Computed values

Task: estimate the DFT (LDA) result for Mg2ZnSnSe4 (Pmm2, no. 25).
Answer: average DOS within approximately ±0.2 eV of the Fermi level 0.140 states/eV per atom

Q: What does DFT-PBEsol give for Cu3Sn (P63/mmc, no. 194) (remark: doubtful)?
A: The average DOS within approximately ±0.2 eV of the Fermi level is 0.289 states/eV per atom.

Q: What does DFT-r2SCAN give for Ni5GaP (P4/mmm, no. 123) (-0.8% equibiaxial strain in (100))?
A: The average DOS within approximately ±0.2 eV of the Fermi level is 0.166 states/eV per atom, the energy relative to the unstrained structure is 1.454 meV/atom and the mean biaxial stress (tension positive) is -2.650 GPa.

Q: What does DFT-PBEsol give for Pb2CoPO6 (Fm-3m, no. 225)?
A: The average DOS within approximately ±0.2 eV of the Fermi level is 0.442 states/eV per atom, the near-EF spin polarization is -90.53 %, the G_VRH is 62.39 GPa, the polycrystalline Young's modulus (Hill) is 167.3 GPa, the elastic stiffness coefficient c11 is 215.5 GPa and the elastic stiffness coefficient c12 is 154.5 GPa.

Q: What does DFT-r2SCAN give for TaMo2 (Fd-3m, no. 227)?
A: The average DOS within approximately ±0.2 eV of the Fermi level is 0.939 states/eV per atom, the G_VRH is 58.33 GPa, the polycrystalline Young's modulus (Hill) is 162.2 GPa, the elastic stiffness coefficient c11 is 299.4 GPa, the elastic stiffness coefficient c12 is 219.2 GPa and the elastic stiffness coefficient c44 is 75.01 GPa.

Task: estimate the HISS result for Ta3CrAl2C2 (P3m1, no. 156) (+2% equibiaxial strain in (0001)).
Answer: average DOS within approximately ±0.2 eV of the Fermi level 0.226 states/eV per atom, energy relative to the unstrained structure 8.585 meV/atom and mean biaxial stress (tension positive) 4.514 GPa

Q: What does DFT-PBEsol give for Ta3VCo2 (Fmm2, no. 42) (under uniaxial strain of +1% in the [001] direction)?
A: The average DOS within approximately ±0.2 eV of the Fermi level is 0.912 states/eV per atom, the energy relative to the unstrained structure is 0.900 meV/atom and the σ (uniaxial, tension positive) is 1.939 GPa.

Q: What does DFT-r2SCAN give for Ti2Ni3Si4 (P-3m1, no. 164)?
A: The average DOS within approximately ±0.2 eV of the Fermi level is 0.397 states/eV per atom.

Task: estimate the HSE12s result for CrMoAs2 (Pmc21) (at 12 GPa).
Answer: average DOS within approximately ±0.2 eV of the Fermi level 0.372 states/eV per atom

Task: estimate the DFT-PBEsol result for Rb2RuF6 (P-3m1, no. 164).
Answer: average DOS within approximately ±0.2 eV of the Fermi level 0.855 states/eV per atom, near-EF spin polarization -100 %, G_VRH 10.75 GPa, polycrystalline Young's modulus (Hill) 28.22 GPa, elastic stiffness coefficient c11 47.10 GPa and elastic stiffness coefficient c12 21.08 GPa

Q: What does DFT-HSE06 give for Cu2ZnSi2 (C2/m, no. 12) (fixed Ag2ZnSi2 cell)?
A: The average DOS within approximately ±0.2 eV of the Fermi level is 0.315 states/eV per atom.

Task: estimate the rSCAN result for Y2NiAl4Ge2 (I4/mmm, no. 139) (-3.6% equibiaxial strain in (110)).
Answer: average DOS within approximately ±0.2 eV of the Fermi level 0.325 states/eV per atom

Task: estimate the PBEsol+SOC result for Cr5Ir (P4/mmm, no. 123) (remark: doubtful: the average over energy may be far from the value at the Fermi level itself, and can even change the other way).
Answer: average DOS within approximately ±0.2 eV of the Fermi level 1.011 states/eV per atom

Task: estimate the DFT-HSE06 result for PbHgSe2 (Amm2, no. 38) (at p = 4 GPa).
Answer: average DOS within approximately ±0.2 eV of the Fermi level 0.155 states/eV per atom and Fermi velocity averaged over the Fermi surface 6.358 10⁵ m/s

Q: What does BEEF-vdW give for LaOs2In2B (P4/mmm)?
A: The average DOS within approximately ±0.2 eV of the Fermi level is 0.382 states/eV per atom.

Experimentally, MnGa4 (Im-3m) has an ordered moment of 0.8 μB (for Mn, at 1.5 K, by neutron powder diffraction, on a polycrystal).
Q: What does DFT-PBEsol give for MnGa4 (Im-3m, no. 229) ([110], [001] shear strain component = +1.5%) (remark: not the ground state)?
A: The average DOS within approximately ±0.2 eV of the Fermi level is 0.444 states/eV per atom, the near-EF spin polarization is 45.08 %, the largest on-site spin moment is 0.578 μB, the energy relative to the unstrained structure is 0.895 meV/atom and the stress in shear is 1.130 GPa.